## Zr6GaP2 (space group P-62m)
r2SCAN meta-GGA results
mean atomic volume: 19.4 Å³ per atom

## MnI3 (space group P63/mcm), spins parallel
r2SCAN+rVV10 results
mean atomic volume: 34.6 Å³ per atom

## nickel silver selenide Ni4AgSe8 (space group F-43m, cubic), +1.6% [111] uniaxial strain
PET-OMAD-S (machine-learned potential) results
mean atomic volume: 19.7 Å³ per atom

## Ru2Ni3Al3Si2 (space group Amm2)
r2SCAN+rVV10+SOC results
mean atomic volume: 11.9 Å³ per atom

## Zr5Ga2C3 (space group R-3m)
PET-MAD-S 1.6 (machine-learned potential) results
mean atomic volume: 16.2 Å³ per atom

## Rh-Al compound Rh7Al (space group Fm-3m, cubic), ε_biax = -1.5% in the (001) plane
BEEF-vdW results
mean atomic volume: 14.0 Å³ per atom

## Ge6 S1 Se4 Te1 (space group Cm, monoclinic), under an applied pressure of 4.5 GPa
r2SCAN meta-GGA results
mean atomic volume: 21.6 Å³ per atom

## V-Co-Pd compound V2CoPd9 (space group P4/mmm, tetragonal)
DFT (PBEsol) results
mean atomic volume: 14.0 Å³ per atom

## Mo1 Se1 Te1 (space group Pmn2_1, orthorhombic)
r2SCAN meta-GGA results
mean atomic volume: 21.6 Å³ per atom

## HfSe2 (space group P63/mmc)
DFT-LDA results
mean atomic volume: 23.3 Å³ per atom

## Pb5 S5 Se1 Sn1 (space group Pm, monoclinic), +2% [100] uniaxial strain
r2SCAN meta-GGA results
mean atomic volume: 27.2 Å³ per atom

## C2 Cr1 N2 Ni5 (space group Cm, monoclinic), under an applied pressure of 3 GPa
DFT (PBEsol) results
mean atomic volume: 8.4 Å³ per atom

## C24H20Si (space group P-42_1c, tetragonal), ε_biax = -1% in the (110) plane
r2SCAN+D3(BJ)-ATM results
mean atomic volume: 9.5 Å³ per atom
observed: unstrained C24H20Si (P-421c): volume 10.29 Å³/atom (293 K, diffraction)

## cubic indium germanate
PET-OMAD-S (machine-learned potential) results
mean atomic volume: 10.6 Å³ per atom
observed: In2Ge2O7 (C2/m): volume 12.73 Å³/atom (300 K, diffraction)

## Pt-Cu-Pb compound PtCu6Pb (space group P-6m2, hexagonal)
DFT (PBEsol) results
mean atomic volume: 13.4 Å³ per atom

## Zr-Pt-In compound Zr4PtIn3 (space group P4/mmm, tetragonal)
r2SCAN meta-GGA results
mean atomic volume: 21.0 Å³ per atom

## zirconium tantalum silicide Zr5TaSi4 (space group P4/m, tetragonal), ε_biax = +2.4% in the (001) plane
PET-OMAD-S (machine-learned potential) results
mean atomic volume: 18.1 Å³ per atom

## Sr2Nb2O7 (space group Cmc21)
PET-OMAD-S (machine-learned potential) results
mean atomic volume: 13.7 Å³ per atom
observed: volume 13.58 Å³/atom (diffraction)

## indium tin selenide In2SnSe (space group Amm2, orthorhombic)
DFT (PBEsol) results
mean atomic volume: 32.6 Å³ per atom

## CH6F6N3As (space group R-3m, rhombohedral), under an applied pressure of 4.5 GPa
HSE06+D3(BJ) results
mean atomic volume: 8.3 Å³ per atom

## O (space group I4/mmm)
rev-vdW-DF2 results
mean atomic volume: 10.7 Å³ per atom

## Pu-Co compound PuCo2 (space group Fd-3m, cubic)
r2SCAN meta-GGA results
remark: doubtful
mean atomic volume: 14.7 Å³ per atom
observed: volume 14.55 Å³/atom (diffraction)

## lanthanum yttrium indium oxide La2Y2In2O (space group I4/mmm, tetragonal)
HSEsol results
mean atomic volume: 26.6 Å³ per atom

## fluorite-type purple gold, -1% [110] uniaxial strain
r2SCAN meta-GGA results
mean atomic volume: 18.0 Å³ per atom
observed: unstrained AuAl2 (Fm-3m): volume 18.00 Å³/atom (diffraction)

## C6H16ClIN2Zn (space group C2/c), at 1 GPa
SevenNet-l3i5+D3(BJ) (machine-learned potential) results
mean atomic volume: 9.4 Å³ per atom
observed: C6H16ClIN2Zn (C2/c) at ambient pressure: volume 10.90 Å³/atom (100 K, diffraction)

## S1 Sb2 Zn4 (space group I4/mmm, tetragonal)
N12 results
mean atomic volume: 21.5 Å³ per atom

## S1 Sn5 Te4 (space group Imm2, orthorhombic), under an applied pressure of 8 GPa
SG4 results
mean atomic volume: 25.8 Å³ per atom

## sodium vanadium telluride Na3VTe4 (space group R3m, rhombohedral)
sX-LDA results
mean atomic volume: 28.7 Å³ per atom

## tin bismuth selenide SnBiSe2 (space group P2_1/m, monoclinic)
DFT (PBEsol) results
mean atomic volume: 26.7 Å³ per atom

## V4MnMo3 (space group P4/mmm), P4/mmm order with 50% unlike pairs
r2SCAN meta-GGA results
mean atomic volume: 13.7 Å³ per atom

## La4SbAs2Te (space group P2/m)
r2SCAN+SOC results
mean atomic volume: 32.1 Å³ per atom

## Ti3Ni (space group I4/mmm)
DFT (PBEsol) results
mean atomic volume: 14.6 Å³ per atom